With PBEsol, we obtain for Ru3Co [P-6m2] (+2% biaxial strain in the (0001) plane) a lattice constant a of 2.713 Å, a lattice constant c of 8.138 Å, a density of 11.60 g/cm³, a mean distance to the nearest neighbour of 2.543 Å and a longest distance from Co to its first shell of neighbours of 2.713 Å. With optB88-vdW, we obtain for 1T-TiSe2 [P-3m1] (at 1.5 GPa) a volume of 22 Å³/atom. When TiSe2 (P-3m1) at ambient pressure is measured, the volume is 21.80 Å³/atom (diffraction). Calculations on CrSb₂ [#34] with optB86b-vdW yield a density of states within about 0.4 eV of the Fermi level of 0.362 states/eV per atom and a largest spin moment on one atom of 2.433 μB. In the lab, CrSb2 (marcasite/loellingite type, Pnnm) shows an ordered moment of 1.94 μB (for Cr, 4 K, neutron diffraction). Calculations on CaZn2PSb [P3m1] with PET-MAD-S 1.6 (machine-learned potential) yield a formation energy of -0.7 eV/atom. With PET-OMat-S (machine-learned potential), we obtain for ZrWSe8 [P422] a bulk modulus of 50 GPa. With LAK, we obtain for YInGa2O6 [P-3m1] (+3% biaxial strain in the (0001) plane, other dimensions held) a mean electron effective mass of 0.32 m_e. Calculations on Al₄ZnMgO₈ [#216] (+2.25% biaxial strain in the (001) plane) with LDA yield a hole mass (harmonic mean over directions) of 1.196 m_e. Calculations on VTi₃Si₄ [#47] (-2.4% uniaxial strain along [100]) with PW91 yield a density of states within about 0.2 eV of the Fermi level of 0.593 states/eV per atom. Calculations on HfSi₃C₃Sn [#156] with rev-vdW-DF2 yield a volume of 14 Å³/atom. Calculations on ZrTiO4 [C2/m] (-0.75% biaxial strain in the (010) plane) with PBEsol yield a lowest optical phonon at the zone centre (negative if imaginary) of 102.2 cm⁻¹. Calculations on TaNbP2 [R-3m] with PET-OMAD-S (machine-learned potential) yield a bulk modulus of 187 GPa. With LDA, we obtain for a free-standing 2D crystal of GeP (+0.75% biaxial strain in its plane) an ionization energy of 5.8 eV. With PBE, we obtain for cubic TiCaO₃ [#221] (+2% biaxial strain in the (001) plane) a volume of 12 Å³/atom. When unstrained TiCaO3 (Pnma) is measured, the volume is 11.18 Å³/atom (diffraction). With LDA, we obtain for a free-standing 2D crystal of GeSe an ionization energy of 4.6 eV. With PBE, we obtain for AlIn₂Sc₂N₅ [#12] (remark: doubtful) a hole mass (harmonic mean over directions) of 0.755 m_e. Calculations on ReMoTe₄ [#187] (at 3 GPa) with PBE (remark: doubtful: the k-mesh, or the interpolation on it, may be too coarse) yield a density of states at the Fermi level of 0.539 states/eV per atom. Calculations on SrCaSi [Pnma] with r2SCAN yield a hole mass (harmonic mean over directions) of 0.497 m_e. Calculations on CsCl-type TlBr [#221] with PBE yield a volume of 33 Å³/atom. When it is measured, the volume is 31.52 Å³/atom (diffraction). Calculations on BiYBa₂O₆ [#123] with PBEsol yield a volume of 16 Å³/atom. Measurements on BiYBa2O6 (Fm-3m) find a volume of 15.73 Å³/atom (diffraction). With LDA, we obtain for MnP-type NiSi a density of states within about 0.2 eV of the Fermi level of 0.256 states/eV per atom. With PBEsol, we obtain for Al₅Sn [#12] a density of 3.873 g/cm³, a mean distance to the nearest neighbour of 2.846 Å, a lattice constant b of 2.998 Å, a lattice constant c of 6.010 Å, a β of the conventional cell of 103.2 ° and a mean distance from the Sn site to its 12 nearest neighbours of 3.022 Å. Calculations on PtPdTi₂Si₄ [#6] with WC (remark: doubtful: it includes the strain energy of another functional's geometry) yield a formation energy of -0.5 eV/atom. With PBE+SOC, we obtain for AgCsH₂ [#166] (remark: doubtful: it includes the strain energy of another functional's geometry) a formation energy of 0.3 eV/atom. With AM05, we obtain for fcc Ni (no spin) (remark: doubtful) a density of states within about 0.4 eV of the Fermi level of 2.190 states/eV per atom.